crystal  symmetry  case  method  result  experimental value
YSc2InN4  I-4m2  -  PBEsol  heat of formation -1.39 eV/atom  -
Ti3Ge3S2O2  C2  -  PBE  lattice parameter a 9.752 Å; lattice parameter b 6.462 Å; c-axis length 5.607 Å; density ρ 4.825 g cm⁻³; ⟨dNN⟩ 2.156 Å; β (conventional cell) 116.9 °  -
Ga3AlN4  Pm  ε = +2.4% along [010], all other strain components zero  PET-OMAD-S+D3(BJ) (machine-learned potential)  strain energy 6.656 meV per atom; σ (uniaxial, tension positive) 7.940 GPa  -
Li2LaV2O7  I4/mmm  -  r2SCAN  magnetic moment 0.08 μB per atom  -
Sn2ZrTiO6  R3m  -  PBE  orientationally averaged effective hole mass (harmonic average) 0.709 m0  -
AlIn3P4  P-43m  -  HSEsol  computed electronic band gap 1.81 eV  AlIn3P4 (alloy, P63mc): band gap = 2.05 eV (nanostructure, 300 K, cathodoluminescence)
In2GaPAs2  Cm  -  HSE06@PBE  computed electronic band gap 0.82 eV  -
Mo4S7Se  P3m1  -4.5% (0001) biaxial strain  SevenNet-l3i5+D3(BJ) (machine-learned potential)  cell volume per atom 16.5 Å³/atom  -